DFT results

With SCAN, we obtain for Au3Cl2Br (Immm) a theoretical band gap of 0.00 eV. Calculations on InAlN2 (P3m1) (+1.5% [0001] uniaxial strain, lateral dimensions fixed) with HSE06@PBE yield a theoretical smallest direct gap of 1.935 eV. As measured, Al0.5In0.5N (alloy, wurtzite, P63mc) has an optical gap of 2.56 eV (film, sputtered on sapphire, degenerate n-type 10^20-10^21 cm-3, Burstein-Moss shifted). Calculations on Rh3Ge2Se2 (R-3m) with SCAN yield a theoretical band gap of 0.00 eV. With r²SCAN+D3(BJ), we obtain for TeI2 (P4_2/mnm) an electron effective mass of 0.56 m_e. Calculations on Pb2CdS2Se (P3m1) with GGA-PBEsol yield a formation energy of -0.53 eV/atom. With PET-MAD-S 1.6 (machine-learned potential), we obtain for Ta3Hf2C5 (I4/mmm) a formation energy of -0.89 eV/atom. Calculations on Mg2InPO2 (I4/mmm) with SevenNet-l3i5 (machine-learned potential) yield a volume of 14.9 Å³/atom. With rSCAN, we obtain for HgBa2CdO4 (P4/mmm) a density of states within about 0.2 eV of the Fermi level of 0.154 states/eV per atom. Calculations on cubic perovskite SrNbO3 (Pm-3m) with LAK (remark: doubtful) yield a density of states within about 0.2 eV of the Fermi level of 0.268 states/eV per atom. Calculations on SbTeI (P2_1/c) with optB88-vdW (remark: doubtful) yield a hole mass (harmonic mean over directions) of 0.584 m_e. Calculations on rock-salt TiN with GGA-PBE yield a density of states within about 0.2 eV of the Fermi level of 0.393 states/eV per atom and a mean Fermi velocity of 7.454 10⁵ m/s. Calculations on GaBNSb (Pmm2) with RPBE yield a density of states within about 0.2 eV of the Fermi level of 0.195 states/eV per atom. With r²SCAN, we obtain for Cd5HgS3Te3 (P3m1) (-1% biaxial strain in the (11-20) plane) an energy relative to the unstrained cell of 1.418 meV/atom and a mean in-plane stress, positive in tension of -0.652 GPa. Calculations on KLaZrTiO6 (P2/m) (at 4.5 gigapascals) with r²SCAN yield a volume of 12.7 Å³/atom. With GGA-PBE, we obtain for MnFePt2 (P4/mmm) (remark: not the ground state) a volume of 14.5 Å³/atom. With r²SCAN, we obtain for Al2TaNbO8 (Pnc2) (-0.75% biaxial strain in the (100) plane) a volume of 9.9 Å³/atom. Calculations on Li7VO6 (R3) with GGA-PBEsol yield a lowest optical phonon at the zone centre (negative if imaginary) of 177.3 cm⁻¹, a mean electronic relative permittivity of 4.629 and a long-wavelength refractive index (mean over directions) of 2.151. With GGA-PBEsol, we obtain for C14 Be2V a volume of 9.5 Å³/atom. With optB88-vdW, we obtain for In3Al3As2Sb4 (Cm) (remark: doubtful: it includes the strain energy of another functional's geometry) a formation energy of -0.21 eV/atom. With PET-OMAD-S (machine-learned potential), we obtain for δ-HAlO2 (Pmn2_1) (at 5 gigapascals) a volume of 6.8 Å³/atom. In experiments on HAlO2 (Pmn21) at ambient pressure, the volume is 7.05 Å³/atom (diffraction). Calculations on MgCdZn6O8 (Cm) (+1% biaxial strain parallel to (001), zero out-of-plane strain) with LDA yield an electron effective mass of 0.16 m_e. Calculations on Ba2TiSnO6 (P4/mmm) (uniaxial [001] strain of +2.4%) with LDA+U yield an energy relative to the unstrained cell of 5.873 meV/atom and a uniaxial stress, positive in tension of 5.898 GPa. Calculations on Ti2S3Se (P3m1) (under biaxial strain of +0.75% in the (0001) plane) with rev-vdW-DF2 yield a strain normal to the (0001) plane of -0.447 %. Calculations on GeBiSb3Te7 (P3m1) with r²SCAN yield an electron effective mass of 0.14 m_e.